DFT results

According to a learned potential, on a structure that the potential relaxed and DFT didn't, monoclinic Ti$_{12}$C$_{8}$Bi$_{3}$ in C2/m, #12 has a volume of the MLFF-optimized structure without DFT optimization of 13.36 Å^3/atom, an E$_{f}$ (MLIP energy and geometry, not DFT-relaxed) of -0.683 eV atom⁻¹ and a ML-potential decomposition energy (negative if stable, structure relaxed by the potential and not by DFT) of 68 meV atom⁻¹.

At the a learned potential, on a structure that the potential relaxed and DFT didn't level, monoclinic LiGdPd$_{14}$S$_{16}$ in Cm, #8 shows a volume of the MLFF-optimized structure without DFT optimization of 17.33 Å^3/atom, an E$_{f}$ (MLIP energy and geometry, not DFT-relaxed) of -0.590 eV atom⁻¹ and a ML-potential decomposition energy (negative if stable, structure relaxed by the potential and not by DFT) of 63 meV atom⁻¹.

At the a learned potential, on a structure that the potential relaxed and DFT didn't level, cubic PbO$_{2}$ in Fd$\bar{3}$m, #227 shows a volume of the MLFF-optimized structure without DFT optimization of 16.75 Å^3/atom, an E$_{f}$ (MLIP energy and geometry, not DFT-relaxed) of -0.728 eV atom⁻¹ and a ML-potential decomposition energy (negative if stable, structure relaxed by the potential and not by DFT) of 209 meV atom⁻¹. As measured, PbO2 (P42/mnm) has a volume of 13.87 Å³/atom (diffraction) and a formation enthalpy of -66.3 kcal/mol, or -0.958 eV/atom (298 K).

According to a learned potential, on a structure that the potential relaxed and DFT didn't, trigonal Ag$_{7}$CuF$_{4}$ in P3m1, #156 has a volume of the MLFF-optimized structure without DFT optimization of 14.00 Å^3/atom, an E$_{f}$ (MLIP energy and geometry, not DFT-relaxed) of -0.712 eV atom⁻¹ and a ML-potential decomposition energy (negative if stable, structure relaxed by the potential and not by DFT) of 112 meV atom⁻¹.